Computed values

Formula  Symmetry  System  Theory  Remark  Result  experiment
(NF4)(BF4)  P-43m, cubic  -  optB86b-vdW  -  calculated E_g^dir 3.73 eV  -
NaScF3  Cmcm  -  r2SCAN+rVV10  -  volume 12.8 Å³ per atom  -
KTa(BO3)2  R-3, rhombohedral  gap: G0W0  the Bethe-Salpeter equation (on r2SCAN's bands, from G0W0's gap)  -  calculated first bright exciton energy (based on the G0W0 gap) 5.45 eV  -
Yb2Ag7  Cmcm, orthorhombic  -  r²SCAN  -  volume 20.1 Å³ per atom  -
HoZnSiH  P4/nmm, tetragonal  -  r²SCAN  4f moments left out  total magnetic moment per atom 0.00 μ_B/atom  -
PbCl2  P-3m1, trigonal  -  r2SCAN+rVV10  without LO-TO splitting  highest-frequency Γ mode without LO–TO splitting 185 cm^-1  -
CaHgB4O8  P-1  -  HSE06  without LO-TO splitting  highest-frequency Γ mode without LO–TO splitting 1603 cm^-1  -
KSnAsS  P3m1, trigonal  -  HSE06  -  calculated E_g^dir 0.83 eV  -
BaMg2Cd4  I4/mmm, tetragonal  -  r2SCAN+rVV10  -  spectral bandwidth of optical hyperbolicity 0.00 eV; C*_ab 2; CIELAB lightness 88; a* (CIE 1976 L*a*b*) -1; b* 2; lowest principal plasma energy 4.45 eV  -
SrThNb2O8  C2, monoclinic  -  HSE06  -  calculated electronic band gap 5.36 eV  -
NbCrP  Pnma, orthorhombic  -  GGA-PBEsol  the magnetic order is undecided  maximum magnetic moment on an individual atom 1.06 Bohr magnetons; μ_0M 0.36 T; magnitude of the spin polarization at the Fermi level 30 %; energy gain of the FM state over the most stable alternative spin configuration 3 meV per magnetic atom  -
LiCu2Si  Fm-3m  -  r²SCAN  -  density 5.81 g/cm3; E_hull (compound itself excluded from the hull) 10 meV atom⁻¹; crystal binding energy relative to isolated atoms 3.72 eV atom⁻¹; density of states at the Fermi energy 0.22 per eV per atom  -
LiBiF4  I41/a, tetragonal  -  r2SCAN+rVV10  -  heat of formation -2.84 eV atom⁻¹  -
ZrGeTe  P4/nmm, tetragonal  -  r²SCAN  -  volume 23.9 Å³ per atom  volume = 21.42 Å³/atom (diffraction)
2H-TaTe2  P63/mmc, hexagonal  -  r²SCAN  -  total magnetic moment per atom 0.00 μ_B/atom  -
Ta2NbN3S3  P-1, triclinic  -  r²SCAN  -  electron DOS mass 1.88 mₑ; minimum directional electron effective mass 0.27 mₑ; heaviest principal electron mass 27.14 mₑ; interband spacing to the next-higher band at the electron band edge 0.19 eV; m*_DOS,h 0.49 mₑ; m_h* along the lightest direction 0.14 mₑ  -